When LiB3O5 (Pna21) is measured, the band gap is 7.75 eV (298 K, direct). We ran vdW-DF3-opt2 on LBO (LiB3O5) and found that its calculated band gap is 6.4 eV.

Experiment gives LiIn (Fd-3m) a = 6.8 Å (B32). When B32 LiIn is calculated with SCAN, the lattice parameter a is 6.788 Å.

We ran BLYP on Hg3Se2Br2 in C2/m (remark: it relaxed far from the starting structure) and found that its formation energy per atom is -0.2 eV atom⁻¹.

We ran MS2 on β-Mo2N and found that its spin moment at the Mo site is 0.00 μB.

In the lab, InSb2S4Cl (C2/m) shows a band gap of 1.8 eV (UV-vis diffuse reflectance). When InSb2S4Cl in C2/m (on the r2SCAN+rVV10 structure) is calculated with evGW0, the calculated band gap is 2.5 eV.

When ZnSO4·7H2O in P212121 is calculated with revPBE, the bulk modulus B0 is 16 GPa.

We ran revPBE on Y5Pb3 in P63/mcm and found that its lattice parameter a is 9.131 Å and its cell parameter along the c axis is 6.712 Å.

When Cs2AgInCl6 double perovskite in Fm-3m is calculated with DFT (PBEsol), the formation energy per atom is -1.4 eV atom⁻¹.